[DFT-r2SCAN] NiCo2S4 (I41/amd), In substituting for Ni, 1 in 4: lattice constant a = 6.676 Å, lattice constant c = 9.458 Å, mean distance from the doped site to its 4 nearest neighbours = 2.411 Å, change in volume per atom = 4.974 %
[DFT-r2SCAN] Cu3Au-type PtCu3, Na_{Pt} defect, 25% Na: lattice constant a = 3.709 Å, mean distance from the doped site to its 12 nearest neighbours = 2.657 Å, change in volume per atom = 1.624 %
[DFT-r2SCAN] NiTeO (P4/nmm), N_{O} defect, 25% N: lattice constant a = 3.709 Å, lattice constant c = 7.761 Å, mean distance from the doped site to its 4 nearest neighbours = 1.854 Å, change in volume per atom = -0.539 %
[DFT-r2SCAN] Ag5ZnIn (P4/mmm): lattice constant a = 4.268 Å, lattice constant c = 7.080 Å
[DFT-r2SCAN] triiron silicide (Fm-3m), Hf_{Fe} defect (next to 4 Fe and 4 Si), 1 in 24: lattice constant a = 5.699 Å, mean distance from the doped site to its 8 nearest neighbours = 2.620 Å, change in volume per atom = 4.211 %
[DFT-r2SCAN] Ta2WMo5 (Fmmm) (remark: doubtful: the k-mesh, or the interpolation on it, may be too coarse): lattice constant a = 6.366 Å, lattice constant b = 6.363 Å, lattice constant c = 12.77 Å
[DFT-HSE06] t-zirconium dioxide: lattice constant a = 3.588 Å, lattice constant c = 5.200 Å, density = 6.111 g/cm³, mean distance to the nearest neighbour = 2.069 Å, mean distance from Zr to its 4 nearest neighbours = 2.069 Å [experiment: a = 3.599, c = 5.159 Å (powder X-ray diffraction), density = 6.1 g/cm³ (tetragonal, high-temperature form)]
[DFT-r2SCAN] Pd3In7 (Im-3m), Ni_{Pd} defect, 1 in 12: lattice constant a = 9.474 Å, mean distance from the doped site to its 9 nearest neighbours = 2.728 Å, change in volume per atom = -0.799 %
[DFT-r2SCAN] ordered InAs0.8Sb0.2 (I-4): lattice constant a = 9.796 Å, lattice constant c = 6.200 Å, density = 5.556 g/cm³, mean distance to the nearest neighbour = 2.664 Å, mean distance from As to its 4 nearest neighbours = 2.654 Å
[DFT-r2SCAN] BaLaRu2Ge2 (P4mm): lattice constant a = 4.350 Å, lattice constant c = 7.886 Å
[DFT-r2SCAN] cubic niobium monocarbide, Ba_{Nb} defect, 1 in 16: lattice constant a = 4.554 Å, mean distance from the doped site to its 6 nearest neighbours = 2.459 Å, change in volume per atom = 4.984 %
[DFT-r2SCAN] CdZn7Se2Te6 (Pmm2): lattice constant a = 4.286 Å, lattice constant b = 8.585 Å, lattice constant c = 12.09 Å